Calculated properties

- AlGa4Sb2As3 in Imm2, orthorhombic: r2SCAN meta-GGA computed band gap 0.62 eV
- CdMgSe2 in P-6m2, hexagonal: WC (remark: doubtful: the gap is so narrow that the bands may be crossed or inverted) computed band gap 0.12 eV
- Sr3BaO8 in Fmmm, orthorhombic, ε_[001] = -1%, uniaxial: HSE06 hybrid DFT computed band gap 4.19 eV
- Zn3HgS4 in P3m1, trigonal, (0001) biaxial strain, ε = +1%: evGW0@r2SCAN computed band gap 2.06 eV
- DyLi2Pb in Fm-3m: HISS computed band gap 0.00 eV
- Al3InSTe5 in Cm, monoclinic: rVV10 computed band gap 0.81 eV
- gallium tantalate in C2/m, monoclinic: HSE06 hybrid DFT computed band gap 5.74 eV [expt.: GaTaO4 (P2/c): band gap = 4.61 eV (powder, diffuse reflectance)]
- Co9ZrHf2 in R-3m, rhombohedral: rMS-RPBEl computed band gap 0.00 eV
- SbF4 in P1: HSE06+D3(BJ) computed band gap 4.98 eV
- La4Ni6Au2SiGe7 in I-42m, +1% biaxial strain in the (001) plane: HSE06 hybrid DFT computed band gap 0.00 eV
- FeLiBr2I2 in C2, monoclinic: HSE06 hybrid DFT computed band gap 2.64 eV
- BaFeS2O8 in P-3m1, -0.75% uniaxial strain along [0001]: HSE06 hybrid DFT computed band gap 3.86 eV
- B11 TiAu in P4/nmm, +1.6% uniaxial strain along [001], other dimensions held: DFT (PBEsol) computed band gap 0.00 eV
- Ta5C4N in R-3m, rhombohedral: DFT (PBEsol) computed band gap 0.00 eV
- lapieite (NiCuSbS3), (001) biaxial strain, ε = -0.5%: HSE06 hybrid DFT computed band gap 1.41 eV
- Sn3Pb4Se2Te5 in R3m, rhombohedral, -2.25% biaxial strain parallel to (0001), zero out-of-plane strain: DFT (PBEsol) computed band gap 0.00 eV
- Ta2NiCl12 in P-1, triclinic, ε_[100] = -1.2%, uniaxial: rVV10 computed band gap 1.25 eV
- barium cuprate in Cmmm, orthorhombic: vdW-DF-cx computed band gap 0.00 eV
- TaMnNiRh in I-4m2, +1.5% uniaxial strain along [001]: AM05 computed band gap 0.00 eV
- SnTi2Zn2O8 in C2/m, monoclinic: r2SCAN+rVV10 computed band gap 2.68 eV
- MgHfTiO5 in Cmc21, +1.6% biaxial strain in the (001) plane: GLLB-SC computed band gap 5.33 eV
- Pb2SeTe in Imma: GAM computed band gap 0.56 eV [expt.: PbSe0.5Te0.5 (alloy, Fm-3m): band gap = 0.3 eV (300 K, optical gap)]
- InAl3Ba2O8 in P3, trigonal: HSE06 hybrid DFT computed band gap 4.57 eV
- Ge3SeTe2 in I4/mmm, tetragonal: HSE06 hybrid DFT computed band gap 0.37 eV